## vacancy-ordered double perovskite Cs$_{2}$TeCl$_{6}$ [Fm$\bar{3}$m]
PBEsol results
hole mass (harmonic mean over directions): 2.076 m_e

## Ga$_{2}$TeSe [P$\bar{3}$m1]
HSE06@PBE results
calculated band gap: 0.9 eV
lab value: GaTe0.5Se0.5 (alloy, monoclinic, C2/m): band gap = 1.8 eV (nanostructure, photoluminescence)